Calculated properties

| Crystal | Symmetry | System | Method | Remark | Result | measured |
|---|---|---|---|---|---|---|
| trigonal ordered Mg0.375Cd0.25Zn0.375O | #156 | ε_[1-100] = +1.5%, uniaxial | DFT-PBE | - | average strain perpendicular to the loading direction -0.504 % | - |
| orthorhombic InGa2As2Sb | #44 | under biaxial strain of -2% in the (001) plane | DFT-PBEsol | - | energy relative to the unstrained structure 6.029 meV/atom; average in-plane normal stress (+ tensile, − compressive) -1.882 GPa | - |
| CoNiAu2Sn4 | C2/m | -3% biaxial strain in the (001) plane | SevenNet-l3i5 (machine-learned potential) | - | average volume per atom 19.8 A^3/atom | - |
| BaFeO3 | P63/mmc | +4.5% shear strain between [1-100] and [11-20] | DFT-PBEsol | - | total magnetic moment per atom 0.40 μB/atom | unstrained BaFeO3 (cubic perovskite, Pm-3m): saturation moment per atom = 0.7 μB (powder, in a saturating field, magnetisation) |
| monoclinic Ba2CuMnF9 | #4 | - | DFT (r2SCAN) | - | maximum local spin moment 3.740 μB | - |
| Ge2PbC3 | P3m1 | - | MACE-MPA-0 (machine-learned potential) | doubtful: it relaxed to a cell whose proportions differ from the given one's by over 8% | average volume per atom 14.9 A^3/atom | - |
| orthorhombic CoNi3Si8 | #47 | +3.38% [001]/[100] shear strain | PET-OMat-S (machine-learned potential) | - | energy relative to the unstrained structure 1.473 meV/atom; shear stress σs 1.054 GPa | - |
| trigonal Rb4GaTaF12 | #164 | - | AM05 | - | calculated minimum direct energy gap 4.171 eV | - |
| rhombohedral ordered LiTa0.5Nb0.5O3 | #146 | ε_[1-100] = +0.8%, uniaxial | DFT-PBEsol | - | average volume per atom 10.6 A^3/atom | - |
| monoclinic TiMoN | #15 | - | DFT-PBEsol | - | average volume per atom 11.8 A^3/atom | - |
| hexagonal Zr3Si3N8 | #174 | - | MACE-MPA-0 (machine-learned potential) | - | c44 19.71 GPa; Poisson's ratio (Voigt–Reuss–Hill average) 0.434 | - |
| cubic Co | #225 | - | DFT-PBE | doubtful | N(E) within ~0.4 eV of EF 2.306 states/eV per atom; Voigt–Reuss–Hill shear modulus 160.3 GPa; Young's modulus (Voigt–Reuss–Hill average) 397.2 GPa; max. Γ phonon freq. (computed cell) 281.5 1/cm; Poisson's ratio (Voigt–Reuss–Hill average) 0.239; longitudinal wave speed cL in a polycrystal 7.002 km/s | Young's modulus = 199.7 GPa (β (fcc), 298 K), Poisson's ratio = 0.337 (β (fcc), 298 K); Co (P63/mmc): shear modulus = 76.3 GPa, longitudinal speed of sound = 5.88 km/s (293 K) |
| GeS2 | - | freestanding sheet, biaxially strained in plane by +0.8% | DFT-PBEsol | - | frequency of the lowest Γ-point optical mode (negative values denote imaginary frequencies) 120.8 1/cm | - |
| monoclinic TiZrMoSi6 | #3 | - | DFT (r2SCAN) | - | average volume per atom 14.6 A^3/atom | - |
| rhombohedral ordered AlP0.5As0.5 | #160 | under 3 GPa | PET-OMAD-S (machine-learned potential) | - | average volume per atom 20.9 A^3/atom | - |
| scrutinyite-type SnO2 | - | - | DFT-PBE | doubtful | static dielectric constant κ 13.3 | SnO2 (cassiterite, P42/mnm): static permittivity = 14 (natural mineral, dielectric-liquid separation method) |
| cubic SrTiO3 | #221 | ε_[110] = +1%, uniaxial | hybrid DFT (HSE06) | - | calculated minimum direct energy gap 3.656 eV | unstrained SrTiO3 (Pm-3m): smallest direct gap = 3.85 eV (spectroscopic ellipsometry at room temperature) |
| wurtzite AlAs | - | ε_[1-100] = +0.75%, uniaxial | DFT (LDA) | - | unit-cell edge length a 4.002 Å; unit cell dimension c 6.539 Å; crystallographic density Dx 3.751 g/cm³; average distance from each atom to its closest neighbor 2.444 Å; shortest bond length from Al to its first coordination sphere 2.444 Å; distance from aluminum to the furthest atom in its first coordination sphere 2.452 Å | unstrained AlAs (phase not stated): density = 3760 kg/m³ (4 K) |
| tetragonal CaCoO2 | #123 | ε_[100] = -1%, uniaxial | DFT-PBEsol | - | N(E) within ~0.2 eV of EF 0.733 states/eV per atom; average electron speed at the Fermi level 2.842 10⁵ m/s; spin polarization near EF -73.76 %; maximum local spin moment 1.718 μB; energy relative to the unstrained structure 0.664 meV/atom; σ (uniaxial, tension positive) -2.128 GPa | - |
| 1H-CaAlSi | P-6m2 | - | DFT (r2SCAN) | - | frequency of the lowest Γ-point optical mode (negative values denote imaginary frequencies) 116.0 1/cm | - |
| ZrTi3Si4 | Pmmm | - | PET-OMAD-S (machine-learned potential) | - | formation energy from the elements -0.60 eV per atom | - |
| tetragonal BaZrO2I2 | #99 | - | SevenNet-0+D3(BJ) (machine-learned potential) | - | average volume per atom 24.0 A^3/atom | - |
| B1 NbC | - | under biaxial strain of -4.5% in the (111) plane | DFT-PBE | - | N(E) within ~0.2 eV of EF 0.354 states/eV per atom; average electron speed at the Fermi level 8.197 10⁵ m/s; energy relative to the unstrained structure 89.84 meV/atom; average in-plane normal stress (+ tensile, − compressive) -30.46 GPa | - |
| tetragonal RbCuO | #139 | - | PBEsol+U | - | average volume per atom 21.0 A^3/atom | volume = 22.04 Å³/atom (diffraction) |